First-principles data

* Ni2Li11N5 [Cm], pH: 7: a Pourbaix diagram (r2SCAN, with tabulated energies of ions and oxides) ΔG_pbx (pH 7, 0 V) 1.75 eV atom⁻¹, proportion of atoms other than O and H forming aqueous or gaseous species at 0 V and pH 7 89 %, V(O-containing solid products)/V(parent) at pH 7, E = 0 V 0.0
* U5N4S [R-3m], pH: 7: a Pourbaix diagram (r2SCAN, with tabulated energies of ions and oxides) ΔG_pbx (pH 7, 0 V) 1.92 eV atom⁻¹, proportion of atoms other than O and H forming aqueous or gaseous species at 0 V and pH 7 50 %, V(O-containing solid products)/V(parent) at pH 7, E = 0 V 1.3
* AlMgSc2 [Fm-3m], pH: 7: a Pourbaix diagram (r2SCAN, with tabulated energies of ions and oxides) ΔG_pbx (pH 7, 0 V) 4.77 eV atom⁻¹, proportion of atoms other than O and H forming aqueous or gaseous species at 0 V and pH 7 25 %, V(O-containing solid products)/V(parent) at pH 7, E = 0 V 1.3